| Formula | Space group | System | Functional | Remark | Result | expt. |
|---|---|---|---|---|---|---|
| ordered K0.5Li0.5Br0.5I0.5 | R3m | at 1.5 GPa | GGA-PBE | doubtful | directional harmonic mean hole mass ⟨1/mh*⟩⁻¹ 0.889 m_0 | - |
| orthorhombic SiS2 | - | (001) plane strained biaxially by +1.6% | r2SCAN+D4 | - | directional harmonic mean hole mass ⟨1/mh*⟩⁻¹ 1.711 m_0; ΔE vs. the undeformed cell 0.854 meV atom⁻¹; average in-plane normal stress (+ tensile, − compressive) 0.320 GPa | - |
| Cs2TeBrF6 | Fm-3m | - | WC | doubtful: it includes the strain energy of another functional's geometry | ΔEf -2.12 eV per atom | - |
| Janus SnSSe | P3m1 | - | LDA | - | directional harmonic mean hole mass ⟨1/mh*⟩⁻¹ 0.611 m_0; G_Hill 23.21 GPa; isotropic Young's modulus in the Voigt–Reuss–Hill (VRH) scheme 58.32 GPa; single-crystal elastic constant C11 126.2 GPa; single-crystal elastic constant C12 34.94 GPa | - |
| ordered HgS0.5Te0.5 | P3m1 | (0001) plane strained biaxially by -1% | LDA | - | ΔE vs. the undeformed cell 1.533 meV atom⁻¹; average in-plane normal stress (+ tensile, − compressive) -0.829 GPa | - |
| cubic PbVO3 | Pm-3m | at 12 GPa | GGA-PBE | - | atomic volume 11.2 Å³ per atom | PbVO3 (P4mm) at ambient pressure: volume = 13.45 Å³/atom (90 K, diffraction) |
| BaHg2SnO5 | P3m1 | on the lattice of PbHg2SnO5 | r2SCAN+D3(BJ) | - | average distance from each atom to its closest neighbor 2.260 Å; average Ba-site bond length (6 nearest neighbors) 2.616 Å | - |
| ordered CdS0.5Se0.5 | R3m | - | MACE-MPA-0+D3(BJ) (machine-learned potential) | - | atomic volume 27.1 Å³ per atom | - |
| K2CuBiBr6 | Fm-3m | - | RPBE | - | atomic volume 34.9 Å³ per atom | - |
| ordered Cd0.25Zn0.75S0.5Se0.5 | R3m | - | r²SCAN | - | static dielectric constant 9.3 | - |
| PdAu | R-3m | -0.5% biaxial strain in the (10-10) plane | EAM (force field) | - | atomic volume 15.8 Å³ per atom | - |
| WV2 | Fd-3m | - | PET-OMAD-S (machine-learned potential) | without LO-TO splitting | highest optical phonon frequency at Γ 457 cm-1 | - |